DFT results

formula	symmetry	functional	energy of formation [eV/atom]	measured
Fe3Al (triiron aluminide)	P6_3/mmc, No. 194	r2SCAN	-0.14	Fe3Al (Fm-3m): formation enthalpy = -78 kJ/mol (assessed experimental data)
MnCuZn	Imma, No. 74	PBE	0.04	-
K2BeS2	Ibam, No. 72	r2SCAN	-1.34	-
MnP-type PdSi	Pnma	PBE	-0.54	formation enthalpy = -0.28 eV/atom